{"compound": "Li2HfO3 (lithium hafnium oxide)", "space_group": "C2/c, No. 15", "method": "DD-r²SCANH with spin-orbit coupling", "DD-r2SCANH minimum direct gap minus fundamental gap [eV]": 0.12}
{"compound": "Hf12Ga2Ge3 (hafnium gallium germanide)", "space_group": "I422, No. 97", "method": "a learned potential, on a structure that the potential relaxed and DFT didn't", "volume of the MLFF-optimized structure without DFT optimization [Å3/atom]": 20.12, "ΔEf with both energy and relaxation from an ML potential instead of DFT [eV atom⁻¹]": -0.491, "MLIP energy above competing phases (MLIP-relaxed structure, no DFT relaxation) [meV atom⁻¹]": 63}
{"compound": "Nb2PtC (niobium platinum carbide)", "space_group": "P63/mmc, No. 194", "method": "r2SCAN meta-GGA", "bulk elastic modulus [GPa]": 244}
{"compound": "SrPtSi (strontium platinum silicide)", "space_group": "P213, No. 198", "method": "r²SCAN+rVV10", "net magnetization [μB/atom]": 0.0}
{"compound": "Zn4B6O13", "space_group": "I-43m, No. 217", "method": "HSE06 hybrid DFT", "theoretical band-gap energy [eV]": 5.5, "experiment": "band gap 5.82 eV (powder, absorption spectroscopy)"}
{"compound": "ZnCoVO4", "space_group": "Imma", "method": "r²SCAN+U", "average volume per atom [Å3/atom]": 11}
{"compound": "intermetallic YPd5Ag4", "space_group": "Cmmm, No. 65", "system": "(151) surface plane", "method": "r2SCAN meta-GGA", "specific surface energy [J/m²]": 1.2}
{"compound": "Cs2Li3CuTe3", "space_group": "C2/m", "method": "HSE06+D3", "average volume per atom [Å3/atom]": 27}
{"compound": "intermetallic Ti7Rh10Ga3", "space_group": "Cm, No. 8", "method": "r2SCAN meta-GGA", "net magnetization [μB/atom]": 0.0}
{"compound": "Ti11SnO24 (titanium tin oxide)", "space_group": "P-31m, No. 162", "method": "r2SCAN meta-GGA", "net magnetization [μB/atom]": 0.0}
{"compound": "Nb5Te4 (niobium telluride)", "space_group": "I4/m, No. 87", "method": "r²SCAN+rVV10", "net magnetization [μB/atom]": 0.0}
{"compound": "Pd3RbGeSi", "space_group": "Ima2, No. 46", "method": "r2SCAN meta-GGA", "weighted surface energy γ̄ (Wulff shape) [J/m²]": 0.84, "percentage area of the main crystallographic form in the equilibrium habit [%]": 31, "degree of flatness of the equilibrium particle shape": 1.02, "crystal elongation from the Wulff construction": 1.05, "ECS sphericity": 0.95, "ΔEf (5 nm particle) [eV atom⁻¹]": -0.351}
{"compound": "RbHf2W3N6", "space_group": "P-6m2", "method": "r2SCAN meta-GGA", "bulk elastic modulus [GPa]": 246}
{"compound": "TiZr2Hf2C3N2", "space_group": "C2/m, No. 12", "method": "r2SCAN meta-GGA", "enthalpy of formation [eV atom⁻¹]": -1.4}
{"compound": "Cs2RbGaO3", "space_group": "C2/m", "method": "GW (G₀W₀@r²SCAN)", "theoretical band-gap energy [eV]": 5.0}
{"compound": "NaPaO3 (sodium protactinium oxide)", "space_group": "P4/nmm, No. 129", "method": "r²SCAN+rVV10", "modulus of rigidity [GPa]": 40, "Young's modulus of elasticity [GPa]": 109}
{"compound": "CuVO3 (copper vanadium oxide)", "space_group": "P-1, No. 2", "method": "r²SCAN+U", "ρ_calc [g/cm^3]": 4.37, "formation energy ΔEcp relative to the most competing phases [meV atom⁻¹]": 35}
{"compound": "Pa3Y3Ge2Si9", "space_group": "Pmm2, No. 25", "method": "r2SCAN meta-GGA", "modulus of rigidity [GPa]": 53, "Young's modulus of elasticity [GPa]": 136}
{"compound": "ordered MgTe0.2Se0.6S0.2", "space_group": "R3m, No. 160", "method": "HSE06+D3", "net magnetization [μB/atom]": 0.0}
{"compound": "Ge5As4", "space_group": "C2/m, No. 12", "system": "In substituting for Ge", "method": "r²SCAN, against HSE06's band edges", "defect donor level below the conduction band edge [eV]": 1.87, "In acceptor binding energy measured from the VBM [eV]": 0.47, "depth of the defect's deepest level from the nearer band edge [eV]": 0.47}
{"compound": "Co13Zn2GeN3", "space_group": "C2/m", "method": "r2SCAN meta-GGA", "average volume per atom [Å3/atom]": 10}
{"compound": "NASICON-type Zr2Na4Si3O12", "method": "r2SCAN meta-GGA", "ρ_calc [g/cm^3]": 3.39, "formation energy ΔEcp relative to the most competing phases [meV atom⁻¹]": 2, "cohesive energy Ec [eV atom⁻¹]": 6.02}
{"compound": "ordered In1.25Al0.75Te3", "space_group": "P1, No. 1", "method": "r²SCAN+rVV10", "ρ_calc [g/cm^3]": 5.25, "formation energy ΔEcp relative to the most competing phases [meV atom⁻¹]": 7, "cohesive energy Ec [eV atom⁻¹]": 3.18}
{"compound": "Mg7Ge9O24", "space_group": "P1, No. 1", "method": "r2SCAN meta-GGA", "net magnetization [μB/atom]": 0.0}
{"compound": "Al4GaNa3K8F24", "space_group": "Pm-3m, No. 221", "method": "HSE06 hybrid DFT", "theoretical band-gap energy [eV]": 5.4}
{"compound": "intermetallic CuGa", "space_group": "P-6m2, No. 187", "method": "DFT (PBEsol)", "theoretical band-gap energy [eV]": 0.0}
{"compound": "Li5CoN3", "space_group": "Pmmn", "method": "r2SCAN meta-GGA", "ρ_calc [g/cm^3]": 2.81, "formation energy ΔEcp relative to the most competing phases [meV atom⁻¹]": 5, "cohesive energy Ec [eV atom⁻¹]": 3.40}
{"compound": "paradamite (Zn2AsO5H)", "method": "r2SCAN meta-GGA", "bulk elastic modulus [GPa]": 68}
{"compound": "Cs3TeF", "space_group": "Pm-3m", "method": "r²SCAN+rVV10", "modulus of rigidity [GPa]": 11, "Young's modulus of elasticity [GPa]": 29}
{"compound": "SrCa2N2 (strontium calcium nitride)", "space_group": "C2/m, No. 12", "system": "(100) surface plane", "method": "r2SCAN meta-GGA", "specific surface energy [J/m²]": 0.7}
{"compound": "TlSO4F", "space_group": "C2/c, No. 15", "method": "HSE06 hybrid DFT", "theoretical smallest valence-to-conduction band separation at the same k-point [eV]": 3.61}
{"compound": "Al28SiC20", "space_group": "R-3, No. 148", "method": "r2SCAN meta-GGA", "ρ_calc [g/cm^3]": 2.94, "cohesive energy Ec [eV atom⁻¹]": 5.44}